First-principles data

Formula, Symmetry, Case, Functional, Volume [Å³/atom], observed
hexagonal ScAgSn, P-6m2, -, optB88-vdW, 21.0, "ScAgSn (P-62m): volume 20.94 Å³/atom (293 K, diffraction)"
tetragonal LiBiOSe, P4/nmm, "(001) biaxial strain, ε = -0.75%", PBEsol, 17.3, -
rhombohedral RbNCO, R3m, -, LAK, 22.1, -
tetragonal Sr4AsBiO, I4mm, -, MACE-MPA-0+D3(BJ) (machine-learned potential), 29.1, -
CsCl-type LuPd, Pm-3m, -, r²SCAN, 20.0, volume 19.91 Å³/atom (diffraction)
rhombohedral Pb5Se4Te, R-3m, pressure: 8 GPa, HSE06, 26.8, -
YScAlN3, P3m1, +2.4% uniaxial strain along [1-100], PBEsol, 11.4, -
LaRhC2, Amm2, -, HSE06, 14.9, -